PET-MAD-S 1.6 (machine-learned potential) predicts that tetragonal Ba2Zn2AsSbF2 (P4mm) (remark: without LO-TO splitting) has a top optical phonon of 254 cm-1. PET-OMat-S+D3(BJ) (machine-learned potential) predicts that trigonal GeGaPSe (P3m1) (remark: without LO-TO splitting) has a top optical phonon of 360 cm-1. GGA-PBEsol predicts that rhombohedral Ti2GeN (R-3m) (remark: without LO-TO splitting) has a top optical phonon of 620 cm-1. PET-OMat-S (machine-learned potential) gives orthorhombic SrMoO3 (Imma) (shear strain of +6.75% between the [100] and [001] directions) an energy relative to the unstrained cell of 7.581 meV/atom and a shear stress of 3.045 GPa. EAM (force field) predicts that W2CoAl3 (R-3m) (+3% biaxial strain in the (0001) plane) (remark: doubtful: it relaxed to a cell whose proportions differ from the given one's by over 8%) has an energy relative to the unstrained cell of 21.32 meV/atom and a mean in-plane stress, positive in tension of 7.287 GPa. HSE06+D3 predicts that trigonal ordered In0.625Ga0.375Te0.5Se0.5 (P3m1) (at 4 gigapascals) has a lattice constant a of 3.953 Å, a lattice constant c of 32.48 Å, a density of 6.080 g/cm³, a mean distance to the nearest neighbour of 2.607 Å, a shortest distance from In to its first shell of neighbours of 2.569 Å and a longest distance from In to its first shell of neighbours of 2.751 Å. MS2 gives trigonal MgHg5S3Te3 (P3m1) a volume of 29.9 Å³/atom. r²SCAN predicts that SrRhO6Br (P312) has a lattice constant a of 5.092 Å, a lattice constant c of 5.393 Å, a density of 5.025 g/cm³ and a mean distance to the nearest neighbour of 1.954 Å. r²SCAN gives chalcopyrite AgGaTe2 (+1.5% (001) biaxial strain) a volume of 30.9 Å³/atom. In the lab, unstrained AgGaTe2 (I-42d) shows a volume of 29.51 Å³/atom (diffraction). HSEsol gives tetragonal AgAlSe2 (P-4m2) an onset of strong absorption (10 per μm) of 3.582 eV, a reflectance at 589 nm of 19.70 %, a refractive index at 589 nm of 2.593, an extinction coefficient at 589 nm of 0.091, a refractive index at 193 nm of 2.538 and an extinction coefficient at 193 nm of 1.621. Experiment gives AgAlSe2 (chalcopyrite, I-42d) a refractive index of 2.47. optB88-vdW predicts that orthorhombic CaLa3Se4 (Cmmm) has a bulk modulus of 66 GPa. GGA-PBEsol predicts that NaNdSe2 (R-3m) has a lattice constant a of 4.224 Å, a lattice constant c of 20.42 Å, a density of 5.134 g/cm³ and a mean distance to the nearest neighbour of 2.943 Å. When it is measured, a = 4.25, c = 20.82 Å (α-NaFeO2 type, hexagonal axes). HSE gives tetragonal BaRuO4 (I4_1/amd) (in the unit cell of CaRuO4) an onset of strong absorption (10 per μm) of 4.619 eV, a reflectance at 589 nm of 13.91 %, a refractive index at 589 nm of 2.190, an extinction coefficient at 589 nm of 0.000, a refractive index at 193 nm of 2.575 and an extinction coefficient at 193 nm of 0.656. r²SCAN gives tetragonal PrAgAl3 (I4mm) an energy of formation of -0.48 eV/atom. GGA-PBEsol gives tetragonal ordered MnAl0.5In0.5 (P4/mmm) a density of states within about 0.2 eV of the Fermi level of 0.893 states/eV per atom, a mean Fermi velocity of 2.994 10⁵ m/s, a spin polarisation near the Fermi level of -41.99 %, a largest spin moment on one atom of 2.553 μB and an orbital moment of the most magnetic element of 0.047 μB. HSE gives rhombohedral ordered IrPSe0.75S0.25 (R3) a density of 10.08 g/cm³, a mean distance to the nearest neighbour of 2.291 Å, a lattice constant a of 8.129 Å, a lattice constant c of 10.03 Å and a mean distance from the Ir site to its 6 nearest neighbours of 2.414 Å. MACE-MPA-0 (machine-learned potential) predicts that rhombohedral ordered Sc2Si1.5Ge0.5O7 (R-3m) has an energy of formation of -3.10 eV/atom. r²SCAN predicts that SrRhCuGe2 (I-4m2) has an energy of formation of -0.55 eV/atom. GGA-PBEsol predicts that monoclinic U2CoS5 (C2/c) (+1.5% (001) biaxial strain) has a net moment of 0.55 μB/atom. PET-OMat-S (machine-learned potential) gives CrCo2B4 (Immm) (remark: without LO-TO splitting) a top optical phonon of 906 cm-1. OFR2 predicts that monoclinic ordered TlBr0.8I0.2 (C2/m) (remark: doubtful: it includes the strain energy of another functional's geometry) has an energy of formation of -0.96 eV/atom. LAK gives KBiSeTe (R3m) a volume of 35.2 Å³/atom. rVV10 gives C4H12Br6O4Ta2 (P-1) (at 1.5 GPa) a hole mass (harmonic mean over directions) of 2.994 m_e. r²SCAN gives orthorhombic AgPSe (Pnma) ((001) in-plane biaxial strain of +1.6%, no out-of-plane cell relaxation) a mean distance to the nearest neighbour of 2.303 Å, a shortest distance from P to its first shell of neighbours of 2.244 Å and a longest distance from P to its first shell of neighbours of 2.421 Å. r²SCAN gives Ir3NiGa2 (P-3m1) a volume of 13.4 Å³/atom. HSE gives tetragonal Ta4Os2NiPdSn4 (I-4) (+1.5% (001) biaxial strain) a calculated smallest direct gap of 1.251 eV, an energy relative to the unstrained cell of 7.578 meV/atom and a mean in-plane stress, positive in tension of 4.152 GPa. GGA-PBEsol gives monoclinic BiAlB2O6 (C2) (shear strain of +1.12% between the [100] and [010] directions) (remark: doubtful) a hole mass (harmonic mean over directions) of 2.017 m_e. SevenNet-l3i5 (machine-learned potential) predicts that SmCo3B (Pm-3m) (on the lattice of SmRh3B) has a shear modulus (Hill average) of 22.18 GPa, a Young's modulus (Hill average) of 56.42 GPa, an elastic constant C11 of 93.63 GPa, an elastic constant C12 of 15.09 GPa, an elastic constant C44 of 14.83 GPa and a Poisson's ratio (Hill average) of 0.272. GFN1-xTB (tight binding) gives rhombohedral Ga4N3P (R3m) a volume of 15.5 Å³/atom. B3LYP gives triclinic ordered MgAs0.5P3.5 (P1) (uniaxially strained by -3% along [001]) a calculated smallest direct gap of 1.694 eV. HSE gives In6PSb5 (Pmm2) a calculated smallest direct gap of 0.184 eV. PET-MAD-S 1.6 (machine-learned potential) predicts that trigonal Ga2AlN2As (P3m1) has a lowest optical phonon at the zone centre (negative if imaginary) of 88.29 cm⁻¹.